Computed values

Formula	Symmetry	System	Method	Remark	Result	experiment
MgNi3O4	R-3m	-1.2% biaxial strain in the (11-20) plane	DFT (PBEsol)	-	unit cell dimension a 5.817 Å; lattice constant c 7.060 Å; crystal density 6.294 g/cm³; mean nearest-neighbour distance 2.042 Å; shortest bond length from Mg to its first coordination sphere 2.042 Å; first-shell Mg bond distance (max.) 2.066 Å	-
monoclinic GeN$_{4}$Si$_{2}$	#6	uniaxially strained by -0.8% along [100]	DFT (PBEsol)	-	unit cell dimension a 7.701 Å; unit-cell parameter b 2.969 Å; lattice constant c 7.773 Å; crystal density 3.970 g/cm³; mean nearest-neighbour distance 1.753 Å; shortest bond length from N to its first coordination sphere 1.723 Å	-
trigonal ordered LiCl$_{0.5}$Br$_{0.5}$	#156	biaxial ε$_{∥}$ = +2%, (0001) plane	DFT (PBEsol)	-	unit cell dimension a 4.089 Å; lattice constant c 6.253 Å; crystal density 2.371 g/cm³; mean nearest-neighbour distance 2.401 Å; shortest bond length from Cl to its first coordination sphere 2.345 Å; first-shell Cl bond distance (max.) 2.425 Å	-
Mn3NiN	Pm-3m	-	DFT (PBEsol)	-	unit cell dimension a 3.729 Å; crystal density 7.606 g/cm³; mean nearest-neighbour distance 2.019 Å; shortest bond length from Mn to its first coordination sphere 1.865 Å; first-shell Mn bond distance (max.) 1.865 Å	a = 3.886 Å (295 K)
orthorhombic BN	#42	uniaxially strained by -2% along [010]	rev-vdW-DF2	-	unit cell dimension a 2.514 Å; unit-cell parameter b 6.465 Å; lattice constant c 4.347 Å; crystal density 2.333 g/cm³; mean nearest-neighbour distance 1.450 Å; shortest bond length from N to its first coordination sphere 1.450 Å	unstrained BN (phase not stated): density = 2.25 g/cm³ (300 K)
hexagonal B$_{2}$Re	#194	-	r2SCAN meta-GGA	-	unit cell dimension a 2.907 Å; lattice constant c 7.471 Å; crystal density 12.62 g/cm³; mean nearest-neighbour distance 1.959 Å	a = 2.9, c = 7.478 Å (hexagonal, powder), density = 12.68 g/cm³ (hexagonal, theoretical density from lattice)
MoSe$_{2}$	-	2D slab	DFT (PBEsol)	-	unit cell dimension a 3.265 Å; mean nearest-neighbour distance 2.516 Å; z$_{max}$ − z$_{min}$ of the atomic positions 3.332 Å	-
orthorhombic Pb$_{2}$S$_{2}$SnTe	#44	-	DFT (PBEsol)	-	unit cell dimension a 4.250 Å; unit-cell parameter b 6.104 Å; lattice constant c 12.79 Å; crystal density 7.255 g/cm³; mean nearest-neighbour distance 2.930 Å	-
orthorhombic NbO$_{4}$V	#47	biaxial ε$_{∥}$ = +1.5%, (001) plane	DFT (PBE)	-	unit cell dimension a 3.021 Å; unit-cell parameter b 6.790 Å; lattice constant c 6.683 Å; crystal density 5.036 g/cm³; mean nearest-neighbour distance 2.004 Å; shortest bond length from O to its first coordination sphere 1.989 Å	-
trigonal Ni$_{2}$RuSi$_{6}$	#164	biaxial ε$_{∥}$ = +1.6%, (0001) plane	DFT (PBEsol)	-	unit cell dimension a 3.914 Å; lattice constant c 9.419 Å; crystal density 5.141 g/cm³; mean nearest-neighbour distance 2.356 Å; shortest bond length from Si to its first coordination sphere 2.316 Å; first-shell Si bond distance (max.) 2.828 Å	-
tetragonal Fe$_{2}$MnNi$_{2}$	#107	-	DFT (PBE)	-	unit cell dimension a 2.478 Å; lattice constant c 17.60 Å; crystal density 8.726 g/cm³; mean nearest-neighbour distance 2.439 Å; shortest bond length from Fe to its first coordination sphere 2.379 Å; first-shell Fe bond distance (max.) 2.526 Å	-
tetragonal ordered Ba$_{0.5}$Sr$_{0.5}$Si$_{2}$	#119	biaxial ε$_{∥}$ = +0.75%, (001) plane	DFT (PBEsol)	-	unit cell dimension a 4.531 Å; lattice constant c 13.88 Å; crystal density 3.930 g/cm³; mean nearest-neighbour distance 2.636 Å; shortest bond length from Si to its first coordination sphere 2.311 Å; first-shell Si bond distance (max.) 2.532 Å	-
monoclinic Ag$_{2}$CrFO$_{2}$	#12	-	PBE+U	-	unit cell dimension a 5.334 Å; unit-cell parameter b 3.079 Å; lattice constant c 19.96 Å; β (conventional cell) 90.30 °	-
Ta2Ru2Ni3Si8	R3m	+0.5% biaxial strain in the (0001) plane	DFT (PBEsol)	-	unit cell dimension a 3.896 Å; lattice constant c 50.17 Å; crystal density 7.287 g/cm³; mean nearest-neighbour distance 2.394 Å; shortest bond length from Si to its first coordination sphere 2.331 Å; first-shell Si bond distance (max.) 2.969 Å	-
CdGa9	Amm2	at 2.5 GPa	r2SCAN meta-GGA	-	unit cell dimension a 4.664 Å; unit-cell parameter b 2.913 Å; lattice constant c 26.23 Å; crystal density 6.895 g/cm³; mean nearest-neighbour distance 2.877 Å; mean Ga-site bond distance (CN = 12) 2.926 Å	-
gamma-O$_{3}$W	-	biaxial ε$_{∥}$ = +2.4%, (100) plane	DFT (PBEsol)	doubtful	unit cell dimension a 7.509 Å; unit-cell parameter b 7.678 Å; strain perpendicular to the (100) plane -1.438 %	O3W (monoclinic, P21/c): a = 7.297, b = 7.528, c = 7.68 Å (powder, P21/n setting, XRD Rietveld refinement, on the paper's own axes)
monoclinic C$_{5}$Ge$_{3}$Si$_{4}$Sn$_{4}$	#6	-	r2SCAN meta-GGA	-	unit cell dimension a 6.364 Å; unit-cell parameter b 3.532 Å; lattice constant c 12.09 Å; crystal density 5.287 g/cm³; mean nearest-neighbour distance 2.080 Å; β (conventional cell) 90.01 °	-
ordered InGa$_{0.5}$Al$_{0.5}$O$_3$	No. 146	-	DFT (PBEsol)	-	unit cell dimension a 5.177 Å; lattice constant c 14.05 Å; crystal density 6.451 g/cm³; mean nearest-neighbour distance 1.964 Å; shortest bond length from O to its first coordination sphere 1.903 Å; first-shell O bond distance (max.) 2.294 Å	-
rhombohedral ordered Ta$_{0.2}$Nb$_{0.8}$N	#166	under 8 GPa	DFT (PBEsol)	-	unit cell dimension a 3.074 Å; lattice constant c 37.60 Å; crystal density 10.08 g/cm³; mean nearest-neighbour distance 2.165 Å	-
tetragonal Ge$_{2}$Th	#141	biaxial ε$_{∥}$ = -1.5%, (001) plane	r2SCAN meta-GGA	-	unit cell dimension a 3.978 Å; lattice constant c 17.17 Å; crystal density 9.220 g/cm³; mean nearest-neighbour distance 2.712 Å; shortest bond length from Ge to its first coordination sphere 2.499 Å; first-shell Ge bond distance (max.) 2.780 Å	unstrained Ge2Th (ZrSi2 type, Cmcm): density = 8.64 g/cm³ (pycnometry); unstrained Ge2Th (α (α-ThSi2 type), I41/amd): a = 4.106, c = 14.193 Å (x-ray diffraction)
monoclinic ordered Sn$_{0.125}$Ge$_{0.875}$	#8	biaxial ε$_{∥}$ = +2%, (001) plane	DFT (PBEsol)	-	unit cell dimension a 13.83 Å; unit-cell parameter b 4.169 Å; lattice constant c 7.020 Å; crystal density 5.239 g/cm³; mean nearest-neighbour distance 2.495 Å; shortest bond length from Sn to its first coordination sphere 2.605 Å	-
tetragonal Fe$_{2}$O$_{6}$Rb$_{5}$V	#122	-	PBE+U	-	unit cell dimension a 8.858 Å; lattice constant c 15.04 Å	-
hexagonal CIn	#194	-	DFT (PBEsol)	-	unit cell dimension a 3.839 Å; lattice constant c 5.002 Å; crystal density 6.599 g/cm³; mean nearest-neighbour distance 2.216 Å	-
orthorhombic Ga$_{6}$Hf$_{3}$V$_{2}$	#59	-	DFT (PBE)	-	unit cell dimension a 5.392 Å; unit-cell parameter b 8.846 Å; lattice constant c 7.779 Å	-